monoclinic K₂HfBr₆ in C2/m, No. 12 | DD-RSH-CAM+SOC | computed minimum vertical band gap: 5.958 eV
Pb5C3Ge2 in I-4m2 | HSE | volume per atom: 23.3 Å³/atom
monoclinic Sc₂GaAlN₄ in P2/m, No. 10, +2% uniaxial deformation along [100] | GGA-PBEsol | volume per atom: 10.1 Å³/atom
triclinic Al₂TeSeAt₂ in P1̄, No. 2 | PET-MAD-S 1.6+D3(BJ) (machine-learned potential) | bulk modulus B: 16 GPa
double perovskite MgLa₂GeO₆, +3% uniaxial deformation along [112̄0] | LDA (remark: doubtful) | computed band gap: 3.72 eV
Ge2S3 in R-3 | LDA (remark: doubtful: it relaxed to a cell whose proportions differ from the given one's by over 8%) | bulk modulus B: 58 GPa
face-centered cubic Pd, +1.2% uniaxial deformation along [110] | GGA-PBEsol | volume per atom: 14.6 Å³/atom; vs experiment: unstrained Pd (Fm-3m): volume 14.75 Å³/atom (diffraction)
orthorhombic Hf₅Mo in Cmmm, No. 65 | HSE | wavenumber of the lowest-lying optical phonon at the Brillouin zone centre (negative if imaginary): 57.58 cm-1
NiCo3 in Pm-3m | LDA | volume per atom: 10.1 Å³/atom
trigonal Pb₂SnSTe₂ in P3m1, No. 156, -1.6% (0001) biaxial strain | LDA | energy relative to the unstrained structure: 3.675 meV/atom | average of the two in-plane principal stresses (tension taken as positive): -1.226 GPa
rhombohedral Li₅HF₄ in R3̄m, No. 166, +3% (0001) biaxial strain, out-of-plane dimension fixed | GGA-PBEsol | computed minimum vertical band gap: 5.478 eV
trigonal In₅AlP₄As₂ in P3m1, No. 156 | GGA-PBEsol | bulk modulus B: 66 GPa
rhombohedral Ca₂Rh₃As in R3̄m, No. 166, -0.5% (0001) biaxial strain | GGA-PBEsol | wavenumber of the lowest-lying optical phonon at the Brillouin zone centre (negative if imaginary): 96.49 cm-1
tetragonal Zr₂PdSb₃ in P4̄m2, No. 115, +3% (001) biaxial strain, out-of-plane dimension fixed | HSE | computed band gap: 0.00 eV
orthorhombic Ti₃Al₅ in Pmm2, No. 25, with the lattice vectors of Cu₃Al₅ | r²SCAN | DOS near EF (about ±0.2 eV): 0.797 states/eV per atom
orthorhombic AlGaN₂ in Pmn2₁, No. 31 | r²SCAN | calculated density: 4.748 g/cc | mean nearest-neighbour distance: 1.899 angstrom | a-axis lattice constant: 3.145 angstrom | unit-cell edge length b: 5.449 angstrom | cell parameter along the c axis: 5.090 angstrom | average Ga-site bond length (4 nearest neighbors): 1.947 angstrom